Computed values

Tb4Ga13 (P2/m) | r2SCAN | bulk modulus B0 75 GPa
cubic Zr32C31 (Pm-3m) | r2SCAN | magnetic moment 0.00 μ_B/atom
cubic Sc2CuAl(110) surface (Fm-3m) | r2SCAN | vacuum work function 3.96 eV
Mg29In2Te32 (P-42m) | r2SCAN+rVV10 | mass density 3.92 g/cm3 | energy relative to the most stable decomposition products 21 meV atom⁻¹ | atomisation energy per atom 3.15 eV atom⁻¹
monoclinic AgBiNiTeO6 (Pc) | r2SCANh | maximum local magnetic moment 1.71 μB | Js 0.00 T | energy gain of the FM state over the most stable alternative spin configuration -7 meV per magnetic atom
monoclinic Hf3SiS8 (C2/m) | r2SCAN+rVV10 | bulk modulus B0 33 GPa
hexagonal W3B2C2 (P63/mmc) | r2SCAN | magnetic moment 0.00 μ_B/atom
tetragonal LuMg2 (P4/nmm) | r2SCAN | shear modulus 31 GPa | Young's modulus (Y) 76 GPa
monoclinic Y2Hf2NbN6 (C2/m) | r2SCAN | formation enthalpy -1.73 eV atom⁻¹
tetragonal TlIn3P4 (I-42m) | r2SCAN+rVV10 | shear modulus 32 GPa | Young's modulus (Y) 83 GPa
rhombohedral GeSi4 (R3m) | HSE06+D3 | formation enthalpy 0.01 eV atom⁻¹
perovskite barium zirconium sulfide (Pnma) | HSE06 | calculated direct band gap 1.80 eV; vs observed: band gap 1.92 eV (single crystal, 295 K, band-to-band photoluminescence)